* copper gold telluride (CuAuTe) (space group Cmcm, No. 63): PBEsol lowest ω_opt(Γ) (< 0 if imaginary) 33.13 cm⁻¹
* Mg3Sb2P4 (space group P-43m): MACE-MPA-0 (machine-learned potential) lowest ω_opt(Γ) (< 0 if imaginary) 91.19 cm⁻¹
* vanadium niobium carbide (V3NbC4) (space group Cmmm, No. 65): PET-OMat-S (machine-learned potential) lowest ω_opt(Γ) (< 0 if imaginary) 77.25 cm⁻¹
* LuInSi2O7 (space group C2, No. 5): MACE-MPA-0+D3(BJ) (machine-learned potential) lowest ω_opt(Γ) (< 0 if imaginary) 98.82 cm⁻¹
* barium niobium tin selenide (Ba2NbSnSe6) (space group P4/mmm, No. 123): SevenNet-l3i5 (machine-learned potential) lowest ω_opt(Γ) (< 0 if imaginary) -138.4 cm⁻¹
* cubic perovskite CsCdF3 (space group Pm-3m): PBE lowest ω_opt(Γ) (< 0 if imaginary) 73.38 cm⁻¹, mean high-frequency relative permittivity 2.611, static refractive index n(0) averaged over directions 1.616, birefringence Δn (ne − no) 0.000
* lithium metagallate (LiGaO2) (space group P4_12_12, No. 92): PBEsol lowest ω_opt(Γ) (< 0 if imaginary) 84.21 cm⁻¹, mean high-frequency relative permittivity 3.241, static refractive index n(0) averaged over directions 1.800, birefringence Δn (ne − no) -0.036 [measured: LiGaO2 (Pna21): electronic permittivity 3.03 (along a, by spectroscopic ellipsometry), refractive index 1.804 (single crystal, at 410 nm, greatest principal value, x and z indices not resolved)]
* rubidium hexabromotellurate(IV) (Rb2TeBr6) (space group Fm-3m, No. 225), using the Rb2TeCl6 cell parameters: PBEsol lowest ω_opt(Γ) (< 0 if imaginary) -25.68 cm⁻¹
* NaH (space group Fm-3m), -1.2% uniaxial strain along [001]: PBE+D3(BJ) lowest ω_opt(Γ) (< 0 if imaginary) 551.5 cm⁻¹, mean high-frequency relative permittivity 3.142, static refractive index n(0) averaged over directions 1.773, birefringence Δn (ne − no) -0.008 [measured: unstrained NaH (Fm-3m): refractive index 1.47 (at 589 nm, 298 K)]
* intermetallic Cu3Co (space group Fm-3m, No. 225): EAM (force field) (remark: not the ground state) lowest ω_opt(Γ) (< 0 if imaginary) 185.1 cm⁻¹
* SrCa3F8 (space group Pm-3m), +3% uniaxial strain along [111]: PBEsol lowest ω_opt(Γ) (< 0 if imaginary) 102.0 cm⁻¹, mean high-frequency relative permittivity 2.300, static refractive index n(0) averaged over directions 1.517, birefringence Δn (ne − no) -0.006
* zinc tin oxide (ZnSnO2) (space group P4mm, No. 99), P = 2 GPa: PBE+D3 lowest ω_opt(Γ) (< 0 if imaginary) 145.7 cm⁻¹
* hafnium tin oxide (HfSn3O8) (space group C222, No. 21): PBEsol lowest ω_opt(Γ) (< 0 if imaginary) 97.88 cm⁻¹, mean high-frequency relative permittivity 4.151, static refractive index n(0) averaged over directions 2.037
* InSi2PO8 (space group I-4m2): PET-MAD-S 1.6 (machine-learned potential) lowest ω_opt(Γ) (< 0 if imaginary) -382.6 cm⁻¹
* Cr2Ti2C3Si (space group P3m1, No. 156): SevenNet-0 (machine-learned potential) lowest ω_opt(Γ) (< 0 if imaginary) 19.67 cm⁻¹
* In4As3P (space group P-43m), +1.6% biaxial strain in the (001) plane: GFN1-xTB (tight binding) lowest ω_opt(Γ) (< 0 if imaginary) 21.82 cm⁻¹
* bismuth zinc nitride (Bi3ZnN) (space group Pm-3m, No. 221): PET-OMat-S (machine-learned potential) lowest ω_opt(Γ) (< 0 if imaginary) -140.9 cm⁻¹
* Au4SSe (space group Amm2): PBE lowest ω_opt(Γ) (< 0 if imaginary) -78.70 cm⁻¹
* intermetallic TaRu2Co (space group P4/mmm, No. 123): PBE lowest ω_opt(Γ) (< 0 if imaginary) 119.1 cm⁻¹
* gallium scandium nitride (GaSc4N5) (space group R-3m, No. 166): PET-OMat-S (machine-learned potential) lowest ω_opt(Γ) (< 0 if imaginary) 83.61 cm⁻¹
* TaSiCSn (space group P3m1): MACE-MPA-0 (machine-learned potential) lowest ω_opt(Γ) (< 0 if imaginary) -35.89 cm⁻¹
* Hf2SSe3 (space group P3m1, No. 156): MACE-MPA-0+D3(BJ) (machine-learned potential) lowest ω_opt(Γ) (< 0 if imaginary) 23.26 cm⁻¹
* PbTiN2 (space group P-6m2): SevenNet-l3i5 (machine-learned potential) lowest ω_opt(Γ) (< 0 if imaginary) -354.4 cm⁻¹
* Cu2ScN2I (space group I-4m2): SevenNet-l3i5 (machine-learned potential) lowest ω_opt(Γ) (< 0 if imaginary) 52.72 cm⁻¹